Simulation summary

With r2SCAN+rVV10, we obtain for PbS (lead sulfide) (Cmcm) (at 8 GPa) a lattice parameter along the a axis of 3.962 Å, a cell length b of 11.00 Å, a lattice parameter c of 4.161 Å, a crystallographic density Dx of 8.765 g/cc, an average nearest-neighbor distance of 2.652 Å and a shortest Pb nearest-neighbour distance of 2.652 Å. When PbS (rock salt, Fm-3m) at ambient pressure is measured, the density is 7.6 g/cm³ (300 K).

With r²SCAN, we obtain for SnNi3 (P6_3/mmc) (uniaxial [11-20] strain of +1%) a lattice parameter along the a axis of 5.250 Å, a lattice parameter c of 4.200 Å, a crystallographic density Dx of 9.702 g/cc, an average nearest-neighbor distance of 2.540 Å, a shortest Ni nearest-neighbour distance of 2.512 Å and a longest center-to-vertex distance in the Ni coordination polyhedron of 2.772 Å. In experiments on unstrained SnNi3 (LT, Mg3Cd type, P63/mmc), a = 5.298 Å (XRD).

With r²SCAN, we obtain for K2Ti2O5 (potassium dititanate) (C2/m) a lattice parameter along the a axis of 11.38 Å, a cell length b of 3.787 Å, a lattice parameter c of 6.628 Å, a crystallographic density Dx of 2.997 g/cc, an average nearest-neighbor distance of 2.013 Å and a lattice parameter β (conventional cell) of 99.75 deg.

Calculations on RuLaGe (P4/nmm) with r²SCAN yield a lattice parameter along the a axis of 4.339 Å, a lattice parameter c of 7.074 Å, a crystallographic density Dx of 7.794 g/cc and an average nearest-neighbor distance of 2.703 Å.

Calculations on Ruddlesden–Popper Ta2SrK2O7 (uniaxial [110] strain of -1%) with HSE06 yield a lattice parameter along the a axis of 3.964 Å, a lattice parameter c of 21.91 Å, a crystallographic density Dx of 6.174 g/cc, an average nearest-neighbor distance of 2.144 Å, a shortest O nearest-neighbour distance of 1.848 Å and a longest center-to-vertex distance in the O coordination polyhedron of 2.107 Å. Experiment gives unstrained Ta2SrK2O7 (I4/mmm) a = 3.986, c = 21.785 Å (diffraction).

Calculations on titanite-type CaGe2O5 (C2/c) (+1.2% biaxial strain in the (100) plane) with r²SCAN yield a lattice parameter along the a axis of 6.559 Å, a cell length b of 8.915 Å, a lattice parameter c of 6.979 Å, a crystallographic density Dx of 4.719 g/cc, an average nearest-neighbor distance of 1.852 Å and a shortest O nearest-neighbour distance of 1.762 Å. In the lab, unstrained CaGe2O5 (phase not stated) shows a density of 4.86 g/cm³.

Calculations on ScCa3NSb2 (Immm) with HSE06 yield a lattice parameter along the a axis of 4.497 Å, a cell length b of 4.718 Å, a lattice parameter c of 16.02 Å, a crystallographic density Dx of 4.131 g/cc, an average nearest-neighbor distance of 2.613 Å and a shortest Ca nearest-neighbour distance of 2.359 Å.

Calculations on ordered Mo0.5W0.5N (P-6m2) (at 10 GPa) with r²SCAN yield a lattice parameter along the a axis of 2.834 Å, a lattice parameter c of 17.14 Å, a crystallographic density Dx of 12.86 g/cc, an average nearest-neighbor distance of 2.161 Å, a shortest Mo nearest-neighbour distance of 2.162 Å and a longest center-to-vertex distance in the Mo coordination polyhedron of 2.204 Å.

With r²SCAN, we obtain for Sc3As2Se (P-3m1) a lattice parameter along the a axis of 3.875 Å, a lattice parameter c of 9.506 Å, a crystallographic density Dx of 4.885 g/cc, an average nearest-neighbor distance of 2.710 Å, a shortest Sc nearest-neighbour distance of 2.677 Å and a longest center-to-vertex distance in the Sc coordination polyhedron of 2.812 Å.

With PBEsol, we obtain for Pd2TeSe6 (P-31m) a lattice parameter along the a axis of 6.674 Å, a lattice parameter c of 4.864 Å, a crystallographic density Dx of 7.207 g/cc and an average nearest-neighbor distance of 2.580 Å.

Calculations on stannite CdCu2SiTe4 (-2.4% isotropic strain within the (110) plane) with HSE06 yield a lattice parameter along the a axis of 6.150 Å, a lattice parameter c of 11.62 Å, a crystallographic density Dx of 5.886 g/cc, an average nearest-neighbor distance of 2.566 Å, a shortest Cd nearest-neighbour distance of 2.809 Å and a longest center-to-vertex distance in the Cd coordination polyhedron of 2.846 Å. Measurements on unstrained CdCu2SiTe4 (stannite, I-42m) find a density of 5.86 g/cm³ (300 K, X-ray). Measurements on unstrained CdCu2SiTe4 (tetragonal, I-42m) find a = 6.12, c = 11.79 Å.

With r²SCAN, we obtain for Hg4Cd2S3Se3 (Cm) (-0.8% isotropic strain within the (100) plane) a lattice parameter along the a axis of 18.78 Å, a cell length b of 4.249 Å, a lattice parameter c of 8.496 Å, a crystallographic density Dx of 6.841 g/cc, an average nearest-neighbor distance of 2.594 Å and a shortest Cd nearest-neighbour distance of 2.552 Å.

With PBEsol, we obtain for BiGd2O2 (I4/mmm) a lattice parameter along the a axis of 3.871 Å, a lattice parameter c of 13.49 Å, a crystallographic density Dx of 9.127 g/cc, an average nearest-neighbor distance of 2.502 Å, a shortest O nearest-neighbour distance of 2.243 Å and a longest center-to-vertex distance in the O coordination polyhedron of 2.243 Å. As measured, it has a = 3.918 Å (powder).

Calculations on VNiO4 (P2/c) (uniaxial [010] strain of -0.75%) with r²SCAN yield a lattice parameter along the a axis of 4.323 Å, a cell length b of 5.333 Å, a lattice parameter c of 4.802 Å, a crystallographic density Dx of 5.209 g/cc, an average nearest-neighbor distance of 1.824 Å and a shortest Ni nearest-neighbour distance of 1.901 Å.

With r²SCAN, we obtain for Ge6SiC (P3m1) a lattice parameter along the a axis of 3.814 Å, a lattice parameter c of 12.55 Å, a crystallographic density Dx of 4.999 g/cc and an average nearest-neighbor distance of 2.265 Å.

Calculations on IrSr2H5 (I4mm) with r²SCAN yield a lattice parameter along the a axis of 5.330 Å, a lattice parameter c of 7.838 Å, a crystallographic density Dx of 5.556 g/cc and an average nearest-neighbor distance of 1.942 Å. Experiment gives IrSr2H5 (fluorite-type metal lattice, Fm-3m) a density of 5.46 g/cm³.

With r²SCAN, we obtain for YBi2S4Cl (C2/m) (at 0.5 GPa) a lattice parameter along the a axis of 12.76 Å, a cell length b of 3.970 Å, a lattice parameter c of 8.497 Å, a crystallographic density Dx of 5.688 g/cc, an average nearest-neighbor distance of 2.763 Å and a shortest S nearest-neighbour distance of 2.679 Å.

Calculations on AlRuTi (Amm2) (uniaxial [001] strain of +1.5%) with r²SCAN yield a lattice parameter along the a axis of 7.958 Å, a cell length b of 5.199 Å, a lattice parameter c of 8.950 Å, a crystallographic density Dx of 6.311 g/cc, an average nearest-neighbor distance of 2.580 Å and a shortest Ti nearest-neighbour distance of 2.673 Å.

Calculations on CoCu6 (R-3m) with PBEsol yield a lattice parameter along the a axis of 2.501 Å, a lattice parameter c of 43.40 Å, a crystallographic density Dx of 9.331 g/cc and an average nearest-neighbor distance of 2.501 Å.

With r²SCAN, we obtain for TiCo2Mo (I4/mmm) (at 10 GPa) a lattice parameter along the a axis of 3.743 Å, a lattice parameter c of 6.971 Å, a crystallographic density Dx of 8.898 g/cc, an average nearest-neighbor distance of 2.557 Å and a d_min(Mo–any atom) of 2.557 Å.

Calculations on Fe2P2O7 (ferrous pyrophosphate) (C2/m) (uniaxial [010] strain of +0.5%) with HSE06 yield a lattice parameter along the a axis of 6.518 Å, a cell length b of 8.022 Å, a lattice parameter c of 4.721 Å, a crystallographic density Dx of 3.913 g/cc, an average nearest-neighbor distance of 1.614 Å and a shortest O nearest-neighbour distance of 1.516 Å.

With r²SCAN, we obtain for Ni2AgSn (Ama2) a lattice parameter along the a axis of 4.406 Å, a cell length b of 9.724 Å, a lattice parameter c of 5.424 Å, a crystallographic density Dx of 9.829 g/cc, an average nearest-neighbor distance of 2.600 Å and a shortest Sn nearest-neighbour distance of 2.594 Å.

With r2SCAN+rVV10, we obtain for Ta4ReTe10 (Cm) a lattice parameter along the a axis of 20.24 Å, a cell length b of 3.654 Å, a lattice parameter c of 10.95 Å, a crystallographic density Dx of 9.023 g/cc, an average nearest-neighbor distance of 2.751 Å and a lattice parameter β (conventional cell) of 96.59 deg.

With PBEsol, we obtain for Ni4PtRh5 (P3m1) (uniaxial [0001] strain of -1.2%) a lattice parameter along the a axis of 2.653 Å, a lattice parameter c of 20.70 Å, a crystallographic density Dx of 12.43 g/cc, an average nearest-neighbor distance of 2.510 Å, a shortest Pt nearest-neighbour distance of 2.653 Å and a longest center-to-vertex distance in the Pt coordination polyhedron of 2.757 Å.